First-principles data

compound & space group & system & functional & result & measured \\
\hline
BaPbZr$_2$O$_6$ & Amm2 & - & PBE & volume 15.0 Å³/atom & - \\
MoNbS4 & P-6m2 & - & r²SCAN+D3(BJ) & formation energy -1.15 eV/atom & - \\
InGaAl2Sb4 & Pm & -0.5% uniaxial strain along [001] & PET-OMAD-S (machine-learned potential) & energy relative to the unstrained cell 0.157 meV/atom; uniaxial stress, positive in tension -0.344 GPa & - \\
Ge3Si & P3m1 & +1.5% biaxial strain in the (0001) plane, other dimensions held & Tersoff (force field) & lowest optical phonon at the zone centre (negative if imaginary) 72.61 cm⁻¹ & - \\
polar orthorhombic ZrO$_2$ & - & (001) plane strained biaxially by -0.5% & rigid-ion Morse (force field) & volume 11.3 Å³/atom & unstrained ZrO2 (Pca21): volume = 11.28 Å³/atom (diffraction) \\
Ba$_2$MnTaO$_6$ & P4/mmm & - & PET-OMat-S (machine-learned potential) & bulk modulus 124 GPa & - \\
monoclinic CsH$_2$PO$_4$ & P2$_1$/m & -3% uniaxial strain parallel to [001] & PET-MAD-S 1.6 (machine-learned potential) & volume 14.3 Å³/atom & unstrained CsH2PO4 (P21/m): volume = 14.67 Å³/atom (diffraction) \\
K2PbSnBr6 & P4/mmm & - & B3LYP & calculated band gap 1.89 eV & - \\
Hf$_2$GeO$_6$ & P$\bar{3}$m1 & - & PBEsol & mean electron effective mass 0.80 m_e & - \\
In3Ga2NSb4 & R3m & - & PET-OMAD-S (machine-learned potential) & formation energy 0.08 eV/atom & - \\
beta-InSe & - & P = 2 GPa & HSE06 & calculated band gap 1.18 eV & InSe (P63/mmc): band gap = 1.34 eV (as the energy of the lowest free exciton, at 17 K, by optical absorption, on a single crystal) \\
MnSnO3 & R3c & +2% biaxial strain in the (0001) plane & rigid-ion Morse (force field) & energy relative to the unstrained cell 8.238 meV/atom; mean in-plane stress, positive in tension 5.512 GPa & - \\
NbSF$_2$ & P4/mmm & (001) plane strained biaxially by -4.5% & revPBE & volume 18.4 Å³/atom & - \\
EuGe2-type BaSi$_2$ & - & sheared by +1.5% between the [11$\bar{2}$0] and [0001] axes & MACE-MPA-0 (machine-learned potential) & energy relative to the unstrained cell 0.795 meV/atom; shear stress 0.661 GPa & - \\
InAl2P2As & Imm2 & on the lattice of GaAl2P2As & r2SCAN & mean electron effective mass 0.32 m_e & - \\
Ag2PdSiO4 & I-4m2 & - & AM05 & density of states within about 0.2 eV of the Fermi level 0.335 states/eV per atom & - \\